{"formula": "Ba2LaBiO6", "sg": "C2/m", "xc": "SevenNet-0 (machine-learned potential)", "mean atomic volume [A^3/atom]": 17.6}
{"formula": "LiAg2SbSe4", "sg": "P-42m", "xc": "HSE06 hybrid DFT", "mean atomic volume [A^3/atom]": 35.6}
{"formula": "cerium yttrium rhodium phosphide CeY3Rh4P4", "sg": "C2", "case": "-1% biaxial strain in the (001) plane", "xc": "r2SCAN meta-GGA", "mean atomic volume [A^3/atom]": 18.5}
{"formula": "ordered Mg0.25Cd0.75O", "sg": "Cmmm", "case": "P2/m order", "xc": "SevenNet-0 (machine-learned potential)", "mean atomic volume [A^3/atom]": 12.8}
{"formula": "1T-PdS2", "sg": "P-3m1", "xc": "r²SCAN+D3(BJ)", "mean atomic volume [A^3/atom]": 17.3, "expt.": "PdS2 (Pbca): volume 18.99 Å³/atom (diffraction)"}
{"formula": "ordered In0.5Al0.5Sb", "sg": "P-4m2", "case": "at 2 GPa", "xc": "DFT (PBEsol)", "mean atomic volume [A^3/atom]": 30.6}
{"formula": "Nb10Pb7", "sg": "P-31m", "xc": "SCAN+rVV10", "mean atomic volume [A^3/atom]": 20.6}
{"formula": "lanthanum bismuth selenide La3BiSe2", "sg": "P-3m1", "case": "at 0.5 GPa", "xc": "r2SCAN meta-GGA", "mean atomic volume [A^3/atom]": 30.8}